Co<sub>2</sub>N in P4/mmm, #123 / DFT (r2SCAN) / largest atom-resolved magnetic moment 1.56 Bohr magnetons / spontaneous magnetization 1.23 T / unsigned degree of spin polarisation at E<sub>F</sub> 49 % / min(E<sub>non</sub>-FM) − E<sub>FM</sub> 36 meV per magnetic atom
TaNb2Mo2 in Cmcm, (001) surface / DFT (r2SCAN) / surface energy σ 2.7 J/m²
InGaTe in I4<sub>1</sub>md, #109, (1 0 5)-oriented surface / DFT (r2SCAN) / surface energy σ 0.4 J/m²
ScPd<sub>2</sub>Sn<sub>2</sub> in Pmmn, #59, (1 1 3)-oriented surface / DFT (r2SCAN) / work function Φ 4.2 eV
KAlTi<sub>3</sub>O<sub>8</sub> in Cm, #8, (2 0 -1)-oriented surface / DFT (r2SCAN) / surface energy σ 0.6 J/m²
Zr<sub>6</sub>N in P-31m, #162, interstitial C (C<sub>i</sub>) / DFT (r2SCAN) / binding energy (BE) of one additional C atom 1.84 eV / ΔV<sub>rel</sub>(C_i) 6.0 Å3 / change in total cell magnetisation on addition of one carbon atom 0.00 Bohr magnetons
CuAsSe in Pnma, #62 / r2SCAN+rVV10 / Wulff shape elongation 1.01 / flatness of the equilibrium crystal habit 1.062 / area fraction of the dominant facet family in the Wulff shape 17 % / ⟨γ⟩_Wulff 0.57 J/m² / E<sub>f</sub> of a 5 nm nanoparticle -0.065 eV atom⁻¹ / sphericity of the Wulff shape 0.96
LiZrSb in P4/nmm, #129, (1 1 1)-oriented surface / DFT (r2SCAN) / surface energy σ 0.8 J/m²
CrCoGa<sub>2</sub> in Fm-3m, #225, (1 1 0)-oriented surface / DFT (r2SCAN) / E<sub>ads</sub> of CH<sub>3</sub> (r2SCAN) 0.79 eV
Zn<sub>2</sub>VO<sub>4</sub> in P4<sub>1</sub>22, #91, (0 0 1)-oriented surface / DFT (r2SCAN) (remark: on (001), next to O and Zn) / H<sub>2</sub> dissociation barrier starting from the gas-phase molecule at the r2SCAN level 0.752 eV / dissociation barrier of adsorbed H<sub>2</sub> (r2SCAN) 0.88 eV / energy of the H<sub>2</sub> dissociation transition state with the r2SCAN functional 0.75 eV / dissociative chemisorption energy of H<sub>2</sub> with fragments on neighbouring sites at the r²SCAN level -0.21 eV
InAsSe in Cmcm, #63 / r2SCAN+rVV10 / average volume per atom 29 Å³/atom
Ba2CoSi2O7 in P-421m / hybrid DFT (HSE06) / E<sub>form</sub> -2.9 eV atom⁻¹
Ag<sub>3</sub>Ge<sub>5</sub>P<sub>6</sub> in I-43m, #217 / hybrid DFT (HSE06) / calculated minimum direct energy gap 0.94 eV / calculated band gap including spin-orbit coupling 0.90 eV / theoretical density 5.21 g/cm3 / energy relative to competing phases -15 meV atom⁻¹; vs expt.: band gap 0.76 eV (single crystal, p-type)
Mn<sub>3</sub>Ni in P6<sub>3</sub>/mmc, #194 / DFT (r2SCAN) / theoretical density 7.16 g/cm3 / energy relative to competing phases 22 meV atom⁻¹ / cohesive energy of the solid 3.71 eV atom⁻¹ / DOS at the Fermi level 0.43 per eV per atom
Sr<sub>3</sub>AlHO<sub>4</sub> in I4/mcm, #140, (1 0 0)-oriented surface / DFT (r2SCAN) / surface energy σ 1.1 J/m²
ilmenite-type NaNbO<sub>3</sub> in R-3, #148 / hybrid DFT (HSE06) / calculated minimum direct energy gap 5.77 eV / calculated band gap including spin-orbit coupling 5.75 eV / theoretical density 4.22 g/cm3 / energy relative to competing phases -61 meV atom⁻¹; vs expt.: NaNbO3 (Pbcm): smallest direct gap 4.45 eV (295 K, spectroscopic ellipsometry), optical gap 3.5 eV (at an unstated temperature, by electron energy-loss spectroscopy, on a polycrystal); NaNbO3 (orthorhombic, Pbcm): density 4.55 g/cm³
Be<sub>2</sub>GeSiN<sub>4</sub> in Pc, #7, (0 0 1)-oriented surface / DFT (r2SCAN) / surface energy σ 2.3 J/m²
NbPdGe in Pnma, #62 / r2SCAN+rVV10 / average volume per atom 16 Å³/atom
MgF2 in Pa-3 / r2SCAN+rVV10 / theoretical density 3.48 g/cm3 / energy relative to competing phases 50 meV atom⁻¹ / cohesive energy of the solid 5.02 eV atom⁻¹; vs expt.: MgF2 (P42/mnm): cohesive energy 4.91 eV per atom (heats of formation); MgF2 (sellaite, P42/mnm): density 3.177 g/cm³ (X-ray)
LiCd<sub>2</sub>InS<sub>4</sub> in Pmn2<sub>1</sub>, #31 / DFT (r2SCAN) / theoretical density 4.08 g/cm3 / energy relative to competing phases -1 meV atom⁻¹ / cohesive energy of the solid 3.21 eV atom⁻¹
Ti2VPt5 in Ibam / DFT (r2SCAN) / theoretical density 15.40 g/cm3 / energy relative to competing phases 27 meV atom⁻¹ / cohesive energy of the solid 6.17 eV atom⁻¹ / DOS at the Fermi level 0.70 per eV per atom
GaSn<sub>2</sub>Bi in I-42d, #122, (0 0 1)-oriented surface / r2SCAN+rVV10 / surface energy σ 0.6 J/m²
Nb3Te2 in I4/mmm / vdW-DF3-opt2 / calculated band-gap energy 0.0 eV
AcGaN in P4/nmm, #129, (1 1 0)-oriented surface / DFT (r2SCAN) / work function Φ 2.2 eV
α-Zn<sub>2</sub>P<sub>2</sub>O<sub>7</sub> / DFT (r2SCAN) / total magnetic moment per atom 0.0 μB per atom
Sc<sub>2</sub>CdO in R-3m, #166, (11-20)-oriented surface / DFT (r2SCAN) / work function Φ 3.2 eV
Pd<sub>3</sub>Pb in Pm-3m, #221, (1 1 1)-oriented surface / RPBE / S adsorption energy (RPBE) -0.69 eV
dittmarite-type KMnPO<sub>4</sub>·H<sub>2</sub>O / r2SCAN+U+rVV10 / total magnetic moment per atom 0.0 μB per atom
ZnS2O6F2 in P-3 / r2SCAN+rVV10 / total magnetic moment per atom 0.0 μB per atom
Cu2ZnSiSe2S2 in C2, Ni on Cu's site / r2SCAN, against HSE06's band edges / donor level below the CBM 1.32 eV / deepest defect transition level, from the nearer of the VBM and CBM 0.73 eV / acceptor level position above E<sub>v</sub> 1.74 eV / classical carrier capture barrier ΔE<sub>b</sub> 1.89 eV / peak position of the acceptor luminescence band 1.15 eV
Cd<sub>2</sub>Mn<sub>3</sub>O<sub>8</sub> in C2/m, #12 / r2SCAN+U / calculated minimum direct energy gap 1.84 eV
SmVO<sub>4</sub> in I4<sub>1</sub>/a, #88 / hybrid DFT (HSE06) / average volume per atom 12 Å³/atom; vs expt.: SmVO4 (I41/amd): volume 13.89 Å³/atom (diffraction)